VO2 (P-1), (100) facet, 13.8 Å thick / HSEsol / calculated band gap 1.54 eV; vs expt.: bulk VO2 (P-1): band gap 0.6 eV (infrared micro-reflectance and micro-ellipsometry)